Simulation summary

Task: estimate the SevenNet-l3i5 (machine-learned potential) result for CeNi4Si (space group Cmmm) (-0.75% biaxial strain in the (001) plane).
Answer: average volume per atom 13.7 Å³ per atom

Q: What does DFT (r2SCAN) give for Fe (space group I4/mmm) (+0.8% biaxial strain in the (001) plane)?
A: The average volume per atom is 11.5 Å³ per atom.
In the lab, unstrained Fe (Im-3m) shows a volume of 11.64 Å³/atom (10 K, diffraction).

Task: estimate the DFT (r2SCAN) result for TaWN2 (space group Pmm2) (-1.5% biaxial strain in the (001) plane).
Answer: average volume per atom 10.3 Å³ per atom

Q: What does DFT (PBE) give for Ta (space group Im-3m) (at 20 GPa)?
A: The average volume per atom is 16.7 Å³ per atom.
As measured, Ta (Im-3m) at ambient pressure has a volume of 18.01 Å³/atom (diffraction).

Task: estimate the DFT (PBEsol) result for ZrSb2 (space group Fddd).
Answer: average volume per atom 23.0 Å³ per atom
In the lab, ZrSb2 (Pnnm) shows a volume of 24.13 Å³/atom (diffraction).

Q: What does DFT (PBEsol) give for Ca2OsGaO6 (space group Fm-3m) (remark: not the ground state)?
A: The average volume per atom is 11.4 Å³ per atom.

Task: estimate the DFT (PBE) result for KTaO2S (space group P4/mmm).
Answer: average volume per atom 16.2 Å³ per atom

Q: What does PET-MAD-S 1.6 (machine-learned potential) give for iron diarsenide (space group Pnnm)?
A: The average volume per atom is 15.0 Å³ per atom.
Measurements on it find a volume of 15.19 Å³/atom (diffraction).

Q: What does CHGNet 0.3.0+D3(BJ) (machine-learned potential) give for LaBiAl2O6 (space group R32) (-1.5% biaxial strain in the (0001) plane)?
A: The average volume per atom is 10.7 Å³ per atom.

Q: What does r²SCAN+D3(BJ) give for NbWMo2S8 (space group Imm2) (-0.5% biaxial strain in the (010) plane)?
A: The average volume per atom is 18.1 Å³ per atom.

Q: What does DFT (PBEsol) give for K2AgBiSb2 (space group P-4m2)?
A: The average volume per atom is 33.0 Å³ per atom.

Task: estimate the DFT (PBEsol) result for Pb3Ge (space group C2/m).
Answer: average volume per atom 27.2 Å³ per atom

Q: What does PET-MAD-S 1.6+D3(BJ) (machine-learned potential) give for RbH8InN4 (space group P4/n) (-0.75% biaxial strain in the (001) plane)?
A: The average volume per atom is 11.4 Å³ per atom.

Q: What does MACE-MPA-0 (machine-learned potential) give for Hf2ZrMoN4 (space group Pmm2)?
A: The average volume per atom is 11.6 Å³ per atom.

Q: What does SevenNet-l3i5+D3(BJ) (machine-learned potential) give for Al2B4N5P (space group P3m1) (at 6 GPa)?
A: The average volume per atom is 9.0 Å³ per atom.

Q: What does PET-OMAD-S+D3(BJ) (machine-learned potential) give for ordered W0.75Mo0.25Se2 (space group Pmm2) (+1.5% biaxial strain in the (010) plane)?
A: The average volume per atom is 19.2 Å³ per atom.

Task: estimate the DFT (PBE) result for ZrGe3O8 (space group C222) (-3% biaxial strain in the (100) plane).
Answer: average volume per atom 11.8 Å³ per atom

Q: What does PET-OMAD-S (machine-learned potential) give for cubic Laves phase Be2Ta (at 3 GPa)?
A: The average volume per atom is 11.1 Å³ per atom.

Task: estimate the PET-OMat-S (machine-learned potential) result for WRu4Ir (space group Amm2) (-2.4% uniaxial strain along [100]).
Answer: average volume per atom 14.1 Å³ per atom

Q: What does DFT (PBE) give for CaSnZn2O4 (space group C2/m)?
A: The average volume per atom is 13.3 Å³ per atom.

Q: What does MACE-MPA-0 (machine-learned potential) give for PdNiGe2 (space group Pmn21) (-1.6% biaxial strain in the (010) plane)?
A: The average volume per atom is 14.9 Å³ per atom.

Q: What does rev-vdW-DF2 give for ScGe2SbTe5 (space group P3m1)?
A: The average volume per atom is 29.1 Å³ per atom.

Task: estimate the PET-OMat-S (machine-learned potential) result for CrMn2ScN (space group P4/mmm).
Answer: average volume per atom 11.8 Å³ per atom

Q: What does DFT (PBEsol) give for ZrMoN2 (space group P-3m1) (+1.5% biaxial strain in the (0001) plane)?
A: The average volume per atom is 11.0 Å³ per atom.